With hybrid DFT (HSE06), we obtain for zirconium orthogermanate (ZrGeO₄) (space group Cmmm, No. 65) (at 4 GPa) a mean atomic volume of 10.9 A^3/atom. When ZrGeO4 (I41/a) at ambient pressure is measured, the volume is 10.41 Å³/atom (diffraction).
With SOGGA, we obtain for Sc₃TiIr₄ (space group P4/mmm, No. 123) (remark: doubtful: it includes the strain energy of another functional's geometry) a formation energy of -0.91 eV per atom.
With hybrid DFT (HSE06), we obtain for molybdenum(IV) sulfide (MoS₂) (space group P6̄m2, No. 187) a theoretical direct gap Eg,dir of 2.164 eV.
With hybrid DFT (HSE06), we obtain for MgScPt (space group Cmcm) (remark: without LO-TO splitting) a maximum zone-center phonon frequency (no LO-TO splitting) of 390 1/cm.